formula	space group	functional	atomic volume [Å³ per atom]	experiment
AgZn2In2	#127	r²SCAN	19.8	-
Pb4O(BO3)(PO4)	#14	r²SCAN	15.3	volume 15.17 Å³/atom (296 K, diffraction)
BaPuO4	Pbcm	r²SCAN+U	15.9	-
Pd5Zn2Si	#55	r²SCAN	14.1	-
VNiSi	P21/m	r²SCAN	12.2	-
LaPtAuAl2	P4/nmm	r²SCAN	20.2	-
La3Y4	I4/mmm	r²SCAN	35.7	-
Ca2Sn3O8	C2/m	r²SCAN	13.9	-
Na3Cr3TaSe8	#166	r²SCAN	22.2	-
MnIrGe	#189	r²SCAN	15.0	-
Ba8In2Si	C2/m	r²SCAN	45.1	-
Ca5Pt4	#12	r²SCAN	23.9	-
C8H8N2O4S2	#14	r²SCAN+rVV10	10.5	volume 11.02 Å³/atom (293 K, diffraction)
ZnPtTeO6	#102	r²SCAN	11.0	-
Cs2As2H5	Cc	r²SCAN	22.7	-
Ba6Au5Sn	Immm	r²SCAN	32.9	-
Fr2UCl6	#164	r²SCAN+U	34.7	-
sulvanite-type copper vanadium selenide	-	r²SCAN	21.7	-
ScCuZn2	#63	r²SCAN	15.5	-
La3Pd3Ge	#44	r²SCAN	24.8	-
C6N2Se2S2Cl2	#14	r²SCAN+rVV10	16.3	-
Cs3La2NpS6	#12	r²SCAN+rVV10	31.7	-
HfTa2Co9	#166	r²SCAN	12.7	-
LaInTe2	#166	r²SCAN+rVV10	36.5	-
Tl3ScU2Se6	#12	r²SCAN+rVV10	28.6	-
RuRhPt6	#12	r²SCAN	14.9	-
CeAgI6	#2	r²SCAN+rVV10	40.5	-
Cs8At3Br4	#12	r²SCAN+rVV10	57.1	-
Zr3Ru2RhGa3	P-62m	r²SCAN	16.9	-
Tl2Fe2O7	#166	r²SCAN+U	11.5	-
SrLa2Au	#99	r²SCAN	35.4	-
tetragonal tungsten bronze K2YNb5O15	-	r²SCAN	13.4	-